compound	symmetry	system	theory	remark	top optical phonon [cm⁻¹]	lab value
WSSe	-	sheet, +1.5% biaxial strain in its plane	DFT (PBEsol)	without LO-TO splitting	413	-
CrIn2O6	P-31m	uniaxial [0001] strain of +3%, laterally clamped	MACE-MPA-0+D3(BJ) (machine-learned potential)	without LO-TO splitting	556	-
SnPtPdAu	F-43m	-	MACE-MPA-0 (machine-learned potential)	without LO-TO splitting	136	-
Pb2GeSiO8	Cmm2	-	DFT (PBEsol)	without LO-TO splitting	755	-
α-mercuric sulfide	-	biaxially strained by -1% in the (0001) plane	PET-OMat-S+D3(BJ) (machine-learned potential)	without LO-TO splitting	319	unstrained HgS (P3121): highest zone-centre phonon 342 cm⁻¹ (Raman and infrared spectroscopy)
Ga2CaP2	P6_3/mmc	at a pressure of 3 GPa	DFT (r2SCAN)	without LO-TO splitting	346	-
fluorite-type cobalt disilicide	-	biaxially strained by +1% in the (001) plane	PET-OMat-S (machine-learned potential)	without LO-TO splitting	334	-
4H-Ge	P63/mmc	+2% biaxial strain in the (0001) plane	DFT (r2SCAN)	without LO-TO splitting	285	unstrained Ge (diamond, Fd-3m): highest zone-centre phonon 300.7 cm⁻¹ (single crystal, 298 K, Raman scattering)
BiLi6KO6	R-3m	uniaxial [1-100] strain of +1.5%, laterally clamped	DFT (PBE)	without LO-TO splitting	542	-
BiAgSeTe	R3m	-	MACE-MPA-0 (machine-learned potential)	without LO-TO splitting	146	-
Mg3SeTe2	P3m1	-	PET-OMAD-S+D3(BJ) (machine-learned potential)	without LO-TO splitting	314	-
In2Te5 (diindium pentatelluride)	I4/m	-	PW91	without LO-TO splitting	188	-
Al2GaAs3	P3m1	-	DFT (PBEsol)	without LO-TO splitting	369	-
VTi2ZrSi8	Pmm2	-	MACE-MPA-0 (machine-learned potential)	without LO-TO splitting	422	-
HfSi (hafnium monosilicide)	Cmmm	at the lattice parameters of TiSi	PET-OMat-S (machine-learned potential)	without LO-TO splitting	408	-
TaGe2 (tantalum digermanide)	I4/mmm	-	DFT (r2SCAN)	without LO-TO splitting	226	-